crystal & space group & case & theory & remark & result & measured \\
\hline
CsCl-type iron monosilicide & - & at 12 GPa & DFT-LDA & - & calculated band gap 0.00 eV & FeSi (B20 (ε), P213) at ambient pressure: band gap = 0.05 eV \\
Li2Te (lithium telluride) & P4/nmm & - & PBEsol+D3 & - & volume 20.1 Å³/atom & Li2Te (Fm-3m): volume = 22.93 Å³/atom (diffraction) \\
MgY2Cu & P4mm & using the MgY2Ag cell parameters & DFT (PBEsol) & doubtful: two programs disagree under PBEsol & resistivity times mean free path, ρλ (along c) 18.28 10⁻¹⁶ Ω m² & - \\
Ti7TaC4 & R3m & - & MACE-MPA-0 (machine-learned potential) & without LO-TO splitting & highest zone-center phonon frequency 673 cm-1 & - \\
Ga3As2Sb & P6_3mc & - & DFT (r2SCAN) & - & density 5.373 g/cm³; mean distance to the nearest neighbour 2.490 Å; lattice constant a 4.106 Å; lattice constant c 20.35 Å; mean distance from the Ga site to its 4 nearest neighbours 2.526 Å & - \\
GaGeIO6 & P312 & - & DFT (PBEsol) & doubtful: two programs disagree under PBEsol & lowest optical phonon at the zone centre (negative if imaginary) 37.13 cm⁻¹ & - \\
SrHg2Ga2 & I4/mmm & - & DFT (PBEsol) & without LO-TO splitting & highest zone-center phonon frequency 144 cm-1 & - \\
Ba4CaS5 & R-3m & - & DFT (r2SCAN) & - & lowest optical phonon at the zone centre (negative if imaginary) 46.50 cm⁻¹ & - \\
Ni5SiAs & P4/mmm & +0.5% [001] uniaxial strain & HSE03 & - & density of states within about 0.2 eV of the Fermi level 0.429 states/eV per atom; energy relative to the unstrained cell 0.071 meV/atom; uniaxial stress, positive in tension 0.558 GPa & - \\
NbNi3 & Pmmn & +2% [010] uniaxial strain, lateral dimensions fixed & DFT (PBEsol) & without LO-TO splitting & highest zone-center phonon frequency 260 cm-1 & - \\
CuCNTe & R3m & - & DFT (r2SCAN) & - & density 3.874 g/cm³; mean distance to the nearest neighbour 1.570 Å; lattice constant a 4.306 Å; lattice constant c 17.39 Å & - \\
Ba2NiN2 & Fmmm & - & r2SCAN+rVV10 & - & formation energy -0.67 eV/atom & - \\
Ga2AlP2As & Cm & - & DFT (r2SCAN) & - & volume 21.1 Å³/atom & - \\
CaB2C2 & I4/mcm & - & SG4 & - & formation energy -0.31 eV/atom & - \\
MgZn5S4Se2 & P3m1 & -1% biaxial strain parallel to (0001) & MACE-MPA-0 (machine-learned potential) & - & energy relative to the unstrained cell 1.719 meV/atom; mean in-plane stress, positive in tension -1.276 GPa & - \\
HfRuTe & F-43m & - & WC & - & bulk modulus 152 GPa & - \\